Simulation summary

formula	space group	system	functional	remark	result	experiment
Li2Ga	P-62m	-	r2SCAN meta-GGA	doubtful	volume 16 Å^3/atom	Li2Ga (Cmcm): volume = 15.83 Å³/atom (diffraction)
ordered Hf0.5Zr0.5O2	P-4m2	-	GW (G0W0 from PBE)	-	computed Eg^dir 5.940 eV	-
HfSSe	P2/m	-	r²SCAN+D3(BJ)	-	avg. NN distance at the Hf site (6 neighbors) 2.604 Å	-
ordered Mg0.5Zn0.5O	Pmc2_1	+2% uniaxial deformation along [100]	r²SCAN+D3(BJ)	-	strain energy 1.801 meV per atom; uniaxial stress (tension positive) 2.422 GPa	-
WNbS3Te	P-6m2	-	optB88-vdW	doubtful	density of states within about 0.4 eV of the Fermi energy 0.403 states/eV per atom	-
ZnHgSTe	Pmm2	+4.5% shear strain between [100] and [001]	PET-OMat-S+D3(BJ) (machine-learned potential)	without LO-TO splitting	top zone-centre optical mode 245 cm-1	-
LaYAl2O6	R32	+2.4% biaxial strain in the (0001) plane, other dimensions held	DFT (PBEsol)	-	mean NN distance 2.017 Å; minimum distance from Al to its nearest neighbors 1.921 Å; longest Al bond length in the first coordination shell 1.948 Å	-
BaHgPbSe3	P-6	at 8 GPa	PBE+rVV10L	-	volume 28 Å^3/atom	-
ordered NaTa0.5Nb0.5O3	C2	-	r²SCAN+rVV10	-	E_f -2.8 eV per atom	-
Na2FeCr3O8	C2/m	-	PBE+U	-	unit-cell edge length a 10.63 Å; unit cell dimension b 6.058 Å; length of lattice vector c 6.239 Å; β (conventional cell) 125.9 °	-
Al3PAsSb	P3m1	-	PET-MAD-S 1.6 (machine-learned potential)	without LO-TO splitting	top zone-centre optical mode 416 cm-1	-
Sn4NF4Cl	Cm	-	r²SCAN+rVV10+SOC	-	computed bandgap 2.1 eV	-
ordered Zn0.5Cd0.5In2Se4	C2	-0.5% uniaxial deformation along [001]	HSE06@PBE	-	computed bandgap 1.7 eV	-
CaCuP	P6_3/mmc	+3% uniaxial deformation along [0001]	r2SCAN meta-GGA	-	mean transverse normal strain -0.440 %	-
SiPCl	P1	+1.6% uniaxial deformation along [001]	r²SCAN+D3(BJ)	-	volume 26 Å^3/atom	-
B4N2AsP	P1	-1% uniaxial strain along [001]	GFN1-xTB (tight binding)	-	computed bandgap 0.0 eV	-
Sb2Te3	-	sheet, +0.8% uniaxial strain along a shortest lattice vector	PET-OMat-S (machine-learned potential)	without LO-TO splitting	top zone-centre optical mode 168 cm-1	-
Ti4AgCu3	Amm2	under biaxial strain of +2% in the (001) plane, other dimensions fixed	DFT (PBE)	-	density of states within about 0.2 eV of the Fermi energy 0.653 states/eV per atom; strain energy 10.56 meV per atom; mean in-plane stress σ∥ (positive = tensile) 5.102 GPa	-
MoPt5	Cm	-	DFT-LDA	-	minimum distance from Mo to its nearest neighbors 2.688 Å; longest Mo bond length in the first coordination shell 2.833 Å	-
TlInAs2	P4/mmm	-	PW91	-	density of states within about 0.2 eV of the Fermi energy 0.397 states/eV per atom; ⟨vF⟩ 7.877 10⁵ m/s	-
Hg2Sn	Fm-3m	-	r²SCAN+rVV10	-	volume 28 Å^3/atom	-
Co2NiSn6	P-3m1	-	SevenNet-0 (machine-learned potential)	-	c44 24.56 GPa	-
Pb2ZrTiO6	P4/mmm	-	LDA+U	-	harmonic mean of the directional hole effective masses 0.433 m_e	-
SnSi5	P3m1	-1.2% (0001) biaxial strain	PET-OMAD-S (machine-learned potential)	-	volume 22 Å^3/atom	-
GaH2F	P4/mmm	-	SCAN	-	E_f -0.7 eV per atom	-
PtPdNi2Si4	Pm	-	DFT (PBE)	-	E_f -0.5 eV per atom	-
ordered CdS0.5Se0.5	R3m	under biaxial strain of +1.5% in the (0001) plane, other dimensions fixed	DFT (PBE)	-	harmonic mean of the directional hole effective masses 0.218 m_e; strain energy 3.538 meV per atom; mean in-plane stress σ∥ (positive = tensile) 1.585 GPa	-
Ti3AlB	Pm-3m	-	MS2	-	density of states within about 0.2 eV of the Fermi energy 0.570 states/eV per atom	-
NiClI	-	sheet, in-plane εxx = εyy = +1%	LDA+U	-	net spin moment 0.7 μB/atom	-
Ni4AlGe	Pmc2_1	-	DFT (PBE)	-	maximum local spin moment 0.000 μ_B	-
Fe3Ni3C2	C2	-	DFT (PBEsol)	-	E_f 0.0 eV per atom	-
NaLaSbI	P4/mmm	-	PET-OMat-S (machine-learned potential)	without LO-TO splitting	top zone-centre optical mode 119 cm-1	-